Simulation summary

We ran SOGGA on C14H14N4S6 in P-1 and found that its calculated smallest direct gap is 0.277 eV.
When ordered Hg0.5Zn0.5S0.5Se0.5 in R3m (+3% (0001) biaxial strain) is calculated with PBEsol, the volume is 24.7 Å³ per atom.
When BaZn2 in Imma is calculated with HISS, the volume is 26.8 Å³ per atom.
We ran AM05 on Cs2CdTiO4 in I-4 and found that its formation energy is -2.16 eV per atom.
We ran HSE12 on NbMoSe4 in Pmmn and found that its calculated band gap is 0.00 eV.
We ran MS-PBEl on ZrNb3Se8 in R-3m and found that its density of states within about 0.4 eV of the Fermi level is 0.507 states/eV per atom.
When La6UO12 in R-3 (+0.5% (0001) biaxial strain) is calculated with r2SCAN, the volume is 16.8 Å³ per atom. In experiments on unstrained La6UO12 (R-3), the volume is 16.62 Å³/atom (diffraction).
We ran TASK on Nb6MoMn in Cmmm and found that its density of states within about 0.4 eV of the Fermi level is 0.813 states/eV per atom.
We ran PET-OMat-S (machine-learned potential) on Sc2InTe in P63/mmc and found that its shear modulus (Hill average) is 21.51 GPa, its Young's modulus (Hill average) is 57.77 GPa, its elastic constant C11 is 73.29 GPa, its elastic constant C12 is 52.01 GPa, its elastic constant C13 is 53.04 GPa and its elastic constant C33 is 94.31 GPa.
We ran MACE-MPA-0 (machine-learned potential) on NbZrN2 in P-6m2 and found that its volume is 11.4 Å³ per atom.
We ran PBEsol+SOC on Mn2TaNbO8 in P2 and found that its largest spin moment on one atom is 3.561 μB and its largest orbital moment on one atom, in size is 0.010 μB.
We ran PBEsol on Mo7Ru in Im-3m and found that its volume is 15.1 Å³ per atom.
When Zr2RuPt3Si4 in P-4m2 (external pressure of 5 GPa) is calculated with MS-PBEl, the density of states within about 0.2 eV of the Fermi level is 0.335 states/eV per atom.
When CrMnAs in P4/nmm is calculated with PBEsol+DMFT, the calculated band gap is 0.00 eV.
We ran LDA on SnGe3 in P-4m2 and found that its formation energy is 0.04 eV per atom.
We ran RPA@r2SCAN on HfTiN2H2 in P4mm and found that its formation energy is -0.74 eV per atom.
When Zr8C4O in P-4m2 (+1.5% (001) biaxial strain) is calculated with PBEsol, the volume is 15.7 Å³ per atom.
We ran MS2 on Sr3WO6 in C2/m (-1% (010) biaxial strain) and found that its hole mass (harmonic mean over directions) is 2.859 m_e.
We ran PBEsol on CuInTe2 in Pmn2_1 and found that its volume is 29.7 Å³ per atom. In the lab, CuInTe2 (I-42d) shows a volume of 29.33 Å³/atom (diffraction).
We ran r2SCAN on CsPbInCl6 in P312 (-0.75% biaxial strain in the (0001) plane) and found that its volume is 37.0 Å³ per atom.
When Mn2PdAuSb2 in P-4m2 is calculated with r2SCAN, the volume is 20.9 Å³ per atom.
When YSi2 in P6/mmm (+1% uniaxial strain parallel to [0001]) is calculated with TPSS, the density of states within about 0.2 eV of the Fermi level is 0.569 states/eV per atom and the mean Fermi velocity is 7.159 10⁵ m/s.
We ran MACE-MPA-0 (machine-learned potential) on ScGa2YN4 in Pmm2 and found that its volume is 14.0 Å³ per atom.
When Ni6Pd2Sn3Sb in Pmm2 (+0.5% uniaxial strain parallel to [001]) is calculated with SevenNet-l3i5 (machine-learned potential), the energy relative to the unstrained cell is 0.142 meV/atom and the uniaxial stress, positive in tension is 0.563 GPa.
When K2CdSiTe4 in Fmm2 is calculated with r2SCAN, the mean electron effective mass is 0.57 electron masses.
When MgIr2Al2 in Pmmn is calculated with PET-MAD-S 1.6 (machine-learned potential), the volume is 16.2 Å³ per atom.
When HgAlNO in Pmma is calculated with r2SCAN, the volume is 15.9 Å³ per atom.
We ran BEEF-vdW on Hf3TiP4 in P3m1 (remark: doubtful: it includes the strain energy of another functional's geometry) and found that its energy relative to the P-6m2 structure is -1.12 meV/atom.
When CoGaGe in P4/nmm is calculated with WC, the density of states within about 0.2 eV of the Fermi level is 0.441 states/eV per atom, the spin polarisation near the Fermi level is 21.30 %, the largest spin moment on one atom is 0.440 μB, the magnetocrystalline anisotropy (positive for an easy axis) is 0.016 meV/atom, the magnetocrystalline anisotropy per volume (positive for an easy axis) is 0.185 MJ/m³ and the orbital moment of the most magnetic element is 0.028 μB.
We ran rVV10 on Li4H16PN3C4O12 in P1 (remark: doubtful: it relaxed to a cell whose proportions differ from the given one's by over 8%) and found that its hole mass (harmonic mean over directions) is 6.907 m_e.
When NiAs-type PtSn in P63/mmc is calculated with LDA, the volume is 19.5 Å³ per atom. In experiments on it, the volume is 19.81 Å³/atom (diffraction).
We ran MACE-MPA-0 (machine-learned potential) on Ba4Al6O12S in I-43m and found that its volume is 19.3 Å³ per atom.